| crystal | space group | method | remark | result | experiment |
|---|---|---|---|---|---|
| LiSn$_{2}$P$_{2}$ (lithium tin phosphide) | P$\bar{3}$m1 | r²SCAN | - | ΔH$_{f}$ -0.23 eV per atom | - |
| SrGeB$_{2}$O$_{6}$ | R$\bar{3}$ | AFQMC on cohesion (against r2SCAN) | - | AFQMC correction to E$_{coh}$ -0.04 eV per atom | - |
| FeCl$_{2}$F | C2/c | r2SCAN+U | - | ΔH$_{f}$ -1.49 eV per atom | - |
| Ba$_{4}$Sr$_{2}$Ta$_{2}$O$_{11}$ (barium strontium tantalum oxide) | P1 | HSE06 | - | calculated band gap E$_{g}$ 5.15 eV | - |
| β-LiAl | Fd-3m | r²SCAN | - | calculated band gap E$_{g}$ 0.00 eV | band gap = 0 eV (NaTl type, metallic, no gap) |
| CrB-type nickel monoboride | - | PBE | - | B$_{0}$ 260 GPa | - |
| KCaAs (potassium calcium arsenide) | F$\bar{4}$3m | r2SCAN+rVV10 | - | net magnetization 0.00 μB/atom | - |
| LiScTe2 | P-3m1 | r2SCAN+rVV10 | - | calculated band gap E$_{g}$ 0.75 eV | - |
| Rb2NbVH6 | P-3m1 | r2SCAN+rVV10 | - | theoretical density 3.19 g/cc; formation energy with respect to competing phases 89 meV atom⁻¹; E$_{coh}$ per atom 2.96 eV per atom | - |
| cesium fluorochromate | P$\bar{1}$ | r²SCAN | - | energy cost of O$_{2}$ loss 0.57 eV per molecule; relative mass loss Δm/m$_{0}$ for the first O$_{2}$ release step 1.9 % | - |
| Cr$_{3}$F$_{8}$ (chromium fluoride) | P$\bar{1}$ | r2SCAN+U | the magnetic order is undecided | net magnetization 0.00 μB/atom | - |
| KLi$_{2}$EuTe$_{4}$ (potassium lithium europium telluride) | I4mm | r2SCAN+rVV10 | - | modulus of rigidity 18 GPa; Young's modulus (Y) 45 GPa | - |
| Mn-Co compound Mn$_{3}$Co | Immm | r²SCAN | - | theoretical density 7.18 g/cc; E$_{coh}$ per atom 3.73 eV per atom; electronic density of states at the Fermi level N(E$_{F}$) 0.489 per eV per atom | - |
| SrAlRuO$_{5}$ (strontium aluminum ruthenium oxide) | C2/c | r²SCAN | - | theoretical density 4.86 g/cc; E$_{coh}$ per atom 5.61 eV per atom | - |
| MgMnSi2O6 | C2 | r2SCAN+U | - | theoretical density 3.59 g/cc | MgMnSi2O6 (kanoite, P21/c): density = 3.66 g/cm³ |
| Y-Pt-In compound YPtIn | P$\bar{6}$2m | r2SCAN, Reuss's bound at 300 K | - | B$_{R}$ (300 K, r2SCAN) 103.9 GPa | - |
| Ba$_{5}$Se$_{3}$H$_{2}$F$_{10}$ | P1 | r2SCAN+rVV10 | - | theoretical density 4.71 g/cc; E$_{coh}$ per atom 4.76 eV per atom | - |
| Gd-Rh-Ga compound Gd$_{2}$Rh$_{3}$Ga | R$\bar{3}$m | r²SCAN | - | maximum atomic magnetic moment μ$_{max}$ 7.07 μB; saturation magnetic polarisation J$_{s}$ 1.54 T; abs(P(E$_{F}$)) 10 %; energy of the lowest non-ferromagnetic order relative to the ferromagnetic state 5 meV per magnetic atom | ordered moment = 7 μB (polycrystal, for Gd, 3 K, VSM saturation magnetisation at 80 kOe) |
| boron oxyfluoride | Pca2$_{1}$ | an optimally tuned hybrid | - | calculated band gap E$_{g}$ 13.82 eV | - |
| ScKP$_{2}$O$_{6}$ | P6$_{3}$/mmc | r²SCAN | - | ΔH$_{f}$ -2.75 eV per atom | - |
| CuFeSeS | P2 | r²SCAN | - | cell volume per atom 20.2 A^3/atom | - |
| GeCl4 | I-43m | r²SCAN | - | cell volume per atom 37.9 A^3/atom | GeCl4 (P21/c): volume = 29.76 Å³/atom (193 K, diffraction) |
| Sr-Pt-Sn compound Sr$_{3}$Pt$_{2}$Sn$_{3}$ | P$\bar{6}$2m | r²SCAN | - | net magnetization 0.00 μB/atom | - |
| cobalt(II) oxide | P6$_{3}$/mmc | r2SCAN+U | - | calculated band gap E$_{g}$ 2.45 eV | - |
| Cs$_{3}$SbTe$_{4}$ | I$\bar{4}$3m | r²SCAN | - | net magnetization 0.00 μB/atom | - |
| AgBPO$_{2}$F$_{5}$ | P1 | r²SCAN | - | theoretical density 3.10 g/cc; formation energy with respect to competing phases 25 meV atom⁻¹; E$_{coh}$ per atom 4.71 eV per atom | - |
| Rb-Cu-Pb compound Rb$_{3}$CuPb$_{4}$ | Pmmn | r2SCAN+rVV10 | - | modulus of rigidity 7.9 GPa; Young's modulus (Y) 20.2 GPa | - |
| Zr$_{2}$Mn$_{3}$P (zirconium manganese phosphide) | P6$_{3}$/mmc | r²SCAN | - | theoretical density 6.81 g/cc; formation energy with respect to competing phases 133 meV atom⁻¹; E$_{coh}$ per atom 4.58 eV per atom; electronic density of states at the Fermi level N(E$_{F}$) 0.49 per eV per atom | - |
| SrLaTcN4 | Pnma | HSE06 | - | calculated min. direct gap 2.74 eV | - |
| SrEuSe$_{2}$ (strontium europium selenide) | P6$_{3}$mc | r²SCAN | - | cell volume per atom 30.2 A^3/atom | - |
| RbNiCl3 | P63/mmc | HSE06 | - | calculated band gap E$_{g}$ 4.43 eV | - |
| Mo$_{2}$IrB$_{2}$ (molybdenum iridium boride) | P4/mbm | the learned potential PET-MAD | - | energy of the lowest competing structure found in a search relative to this crystal -41 meV atom⁻¹ | - |